Simulation summary

SevenNet-0 (machine-learned potential) run on TaNbC2 (P4/mmm) finished: atomic volume = 11.3 Å³ per atom
PET-OMat-S (machine-learned potential) run on NiSb (Fm-3m) finished: atomic volume = 18.2 Å³ per atom [expt.: NiSb (P63/mmc): volume = 17.22 Å³/atom (diffraction)]
TPSS run on Sn (P63/mmc) finished: atomic volume = 36.1 Å³ per atom [expt.: Sn (I41/amd): volume = 27.05 Å³/atom (diffraction)]
EAM (force field) run on AlCu (P-1) finished: atomic volume = 13.4 Å³ per atom [expt.: AlCu (C2/m): volume = 14.03 Å³/atom (diffraction)]
MACE-MPA-0 (machine-learned potential) run on rhombohedral lanthanum yttrium iron oxide (LaYFe2O6) (R32) finished: atomic volume = 12.2 Å³ per atom
PET-OMat-S (machine-learned potential) run on trigonal ZnGeN2 (P3m1) finished: atomic volume = 12.0 Å³ per atom [expt.: ZnGeN2 (Pna21): volume = 11.40 Å³/atom (diffraction)]
r2SCAN+rVV10 run on CdZnSe2 (P-3m1) finished: atomic volume = 25.4 Å³ per atom
GFN1-xTB (tight binding) run on AlTi4N3 MAX phase, -2.4% strain applied along the [11-20] axis finished: atomic volume = 10.1 Å³ per atom [expt.: unstrained AlTi4N3 (P63/mmc): volume = 11.33 Å³/atom (diffraction)]
PET-OMAD-S (machine-learned potential) run on tetragonal ordered Sn0.0625Ge0.0625Si0.875 (P-42m) finished: atomic volume = 20.9 Å³ per atom
PET-OMat-S (machine-learned potential) run on rhombohedral ordered Ga0.5Al0.5 (R-3m) finished: atomic volume = 17.5 Å³ per atom
EAM (force field) run on cubic PtCuTi intermetallic (F-43m) finished: atomic volume = 16.1 Å³ per atom
PET-OMat-S+D3(BJ) (machine-learned potential) run on rhombohedral ordered In0.5Al0.5Sb (R3m) finished: atomic volume = 32.0 Å³ per atom
PBEsol run on cubic AgCu2In intermetallic (F-43m) finished: atomic volume = 15.2 Å³ per atom
SCC-DFTB (tight binding) run on hexagonal diamond Si (P63/mmc), ε_biax = +1.5% in the (0001) plane finished: atomic volume = 20.9 Å³ per atom [expt.: unstrained Si (Fd-3m): volume = 20.02 Å³/atom (diffraction)]
PBEsol run on monoclinic hafnium titanium iridium silicide (HfTi2IrSi4) (Pm), ε_biax = +3% in the (001) plane finished: atomic volume = 15.1 Å³ per atom
PBE+D3(BJ) run on SnMgO2 (P4mm), at 8 GPa finished: atomic volume = 14.0 Å³ per atom
SevenNet-l3i5 (machine-learned potential) run on LaTiNO2 (I212121) finished: atomic volume = 12.5 Å³ per atom
PBE+D3(BJ) run on W2Mo2S3Se5 (P3m1), -0.8% biaxial strain in the (0001) plane finished: atomic volume = 18.6 Å³ per atom
PBEsol run on trigonal ordered W0.5Mo0.5N (P-3m1), ε_biax = -1% in the (0001) plane finished: atomic volume = 9.8 Å³ per atom
MACE-MPA-0+D3(BJ) (machine-learned potential) run on orthorhombic titanium tin oxide (Ti2SnO6) (C222) finished: atomic volume = 21.1 Å³ per atom
PET-MAD-S 1.6 (machine-learned potential) run on cubic Ag3Sn intermetallic (Pm-3m) finished: atomic volume = 19.0 Å³ per atom [expt.: Ag3Sn (Pmmn): volume = 18.49 Å³/atom (diffraction)]
LDA run on cubic RbGeI3 (Pm-3m), at p = 1 GPa finished: atomic volume = 36.7 Å³ per atom [expt.: RbGeI3 (Pm-3m) at ambient pressure: volume = 43.07 Å³/atom (diffraction)]
PBEsol run on tetragonal yttrium platinum indium phosphide (YPt2InP) (P4/nmm), at p = 10 GPa finished: atomic volume = 17.9 Å³ per atom
LDA run on monoclinic Sb2Se3 (C2/m) finished: atomic volume = 25.6 Å³ per atom [expt.: Sb2Se3 (Pnma): volume = 26.92 Å³/atom (diffraction)]
SevenNet-0 (machine-learned potential) run on hexagonal Sc4CdPb intermetallic (P-6m2) finished: atomic volume = 23.6 Å³ per atom
LAK run on InGaSb2 (P3m1) finished: atomic volume = 34.1 Å³ per atom
PW91 run on orthorhombic Li2In3Sn2Pb intermetallic (Pmmm), ε_biax = -0.75% in the (001) plane finished: atomic volume = 25.5 Å³ per atom
PBE run on cubic manganese gallium nitride (Mn3GaN) (Pm-3m), ε_biax = +0.5% in the (001) plane finished: atomic volume = 10.8 Å³ per atom [expt.: unstrained Mn3GaN (Pm-3m): volume = 11.85 Å³/atom (diffraction)]
PBEsol run on SiO2 (Fd-3m) finished: atomic volume = 17.1 Å³ per atom [expt.: volume = 15.04 Å³/atom (diffraction)]
LDA run on B2 VRu (Pm-3m) finished: atomic volume = 12.8 Å³ per atom [expt.: volume = 13.50 Å³/atom (diffraction)]
PBE run on hexagonal W4TaCN4 (P-6m2) finished: atomic volume = 10.5 Å³ per atom
r2SCAN run on PbSrPt2O6 (P-6m2) finished: atomic volume = 14.2 Å³ per atom